First-principles data

DFT-LDA gives tetragonal ordered SrTe₀.₂₅Se₀.₇₅ in P4/mmm, tetragonal a volume of 30.3 A^3/atom.

PET-OMat-S (machine-learned potential) predicts that Al2NP in P3m1 (at 7.5 GPa) has a volume of 14.3 A^3/atom.

In the lab, unstrained ZnS (4-layer polytype, P63mc) shows a volume of 19.81 Å³/atom (diffraction). DFT (PBEsol) predicts that ZnS in P3m1 (+2% biaxial strain in the (10-10) plane) has a volume of 19.7 A^3/atom.

vdW-DF2 predicts that ScAuO2 in R-3m has a volume of 15.0 A^3/atom.

Measurements on unstrained PdSe2 (Pbca) find a volume of 21.20 Å³/atom (diffraction). DFT (PBEsol) gives orthorhombic PdSe₂ in Pbca, orthorhombic (-1% axial strain in the [100] direction) a volume of 19.4 A^3/atom.

DFT (r2SCAN) predicts that Sc2PdAu3 in P4mm has a volume of 18.0 A^3/atom.

rev-vdW-DF2 gives In2SeS in Cm (-2% uniaxial strain along [010]) a volume of 25.5 A^3/atom.

DFT (PBEsol) predicts that trigonal Al₃PSb₂ in P3m1, trigonal (-0.8% axial strain in the [0001] direction) has a volume of 26.1 A^3/atom.

hybrid DFT (HSE06) predicts that monoclinic MnNiP₄ in P2/m, monoclinic has a volume of 12.8 A^3/atom.

EAM (force field) predicts that Co3Al in Fm-3m has a volume of 12.0 A^3/atom.

MS-PBEl predicts that trigonal RbLiZrF₆ in P312, trigonal has a volume of 18.4 A^3/atom.

In the lab, CoS (P63/mmc) shows a volume of 12.66 Å³/atom (diffraction). DFT (r2SCAN) gives cubic CoS in F-43m, cubic a volume of 14.9 A^3/atom.

MS0 gives cubic SnRuGe in F-43m, cubic a volume of 18.9 A^3/atom.

DFT (PBEsol) gives rhombohedral Y₂ZnNi₃ in R-3m, rhombohedral a volume of 15.5 A^3/atom.

hybrid DFT (HSE06) predicts that cubic YPdP in F-43m, cubic has a volume of 20.0 A^3/atom.

rVV10 predicts that rhombohedral Y₂ZnPt₃ in R-3m, rhombohedral has a volume of 19.3 A^3/atom.

GFN1-xTB (tight binding) predicts that rhombohedral SbB₄P₃As₂ in R3m, rhombohedral (at 6 GPa) has a volume of 13.6 A^3/atom.

PBEsol+D3(BJ) predicts that tetragonal K₅PS in P4/mmm, tetragonal has a volume of 29.1 A^3/atom.

GFN1-xTB (tight binding) gives tetragonal InGa₂P₃ in I-4m2, tetragonal ((001) in-plane biaxial strain of -1.5%) a volume of 23.1 A^3/atom.

DFT (r2SCAN) gives SrLaPS in R3m a volume of 28.1 A^3/atom.

MACE-MPA-0+D3(BJ) (machine-learned potential) predicts that cubic Mg₃NSb in Pm-3m, cubic (at 10 GPa) has a volume of 14.7 A^3/atom.

DFT (r2SCAN) gives tetragonal MgSrZn₂O₄ in I-42m, tetragonal a volume of 12.7 A^3/atom.

DFT (PBEsol) gives B2NAs in Pmn21 a volume of 9.5 A^3/atom.

MACE-MPA-0 (machine-learned potential) predicts that tetragonal Zn₅InTe in P4/mmm, tetragonal has a volume of 20.7 A^3/atom.